{"formula": "bismuth copper oxyselenide", "sg": "P4/nmm, #129", "xc": "AM05", "volume per atom [Å3/atom]": 17}
{"formula": "B2 ScPd", "lab value": "formation enthalpy -179 kJ/mol", "xc": "vdW-DF3-opt2", "ΔEf [eV atom⁻¹]": -0.9}